## Ag2CoSiTe4 in I-42m, no. 121
GGA-PBEsol results
volume: 27.4 A^3/atom

## Cu2Sb-type MnAlGe in P4/nmm, -1.5% biaxial strain in the (001) plane
SevenNet-l3i5 (machine-learned potential) results
volume: 14.6 A^3/atom
measured: unstrained MnAlGe (P4/nmm): volume 15.15 Å³/atom (diffraction)

## HfZr3Mo2Si4 in Amm2, no. 38, (001) biaxial strain, ε = +1%
HSE12 results
volume: 17.0 A^3/atom

## ScZrNi4Al2 in P-6m2, no. 187
WC results
volume: 14.2 A^3/atom

## HoFe3Cu2 in P6/mmm, no. 191
r2SCAN meta-GGA results
volume: 14.7 A^3/atom

## A15 V3Pt in Pm-3n, no. 223, at p = 4.5 GPa
r2SCAN meta-GGA results
volume: 13.5 A^3/atom
measured: V3Pt (Pm-3n) at ambient pressure: volume 13.89 Å³/atom (diffraction)

## InGaSSe in R3m, no. 160, (0001) biaxial strain, ε = -0.8%
CHGNet 0.3.0+D3(BJ) (machine-learned potential) results
volume: 24.3 A^3/atom

## NaLiZnO2 in P3m1, no. 156, -1.2% uniaxial deformation along [0001]
vdW-DF results
volume: 11.5 A^3/atom

## Si7C in Pm, +3% biaxial strain in the (100) plane
r2SCAN meta-GGA results
volume: 18.2 A^3/atom

## CdMg2ZnTe4 in Pmm2, no. 25
PET-OMat-S (machine-learned potential) results
volume: 33.7 A^3/atom

## C6H18Cl4P2Si in P21/c, no. 14
HSE06+D3 results
volume: 11.1 A^3/atom
measured: volume 11.17 Å³/atom (120 K, diffraction)

## Sn4CSi3 in Amm2, no. 38, (001) biaxial strain, ε = -0.5%
PET-MAD-S 1.6 (machine-learned potential) results
volume: 24.1 A^3/atom

## Ni5Cu7 in P3m1, no. 156
EAM (force field) results
volume: 11.5 A^3/atom

## GaAlBAs3 in Cm, no. 8
DFT-LDA results
volume: 19.0 A^3/atom

## Ir4Co5Ni in P4/mmm, no. 123
GGA-PBEsol results
volume: 11.9 A^3/atom

## Nb2Mn3Co in R-3m, no. 166
SevenNet-0 (machine-learned potential) results
volume: 13.2 A^3/atom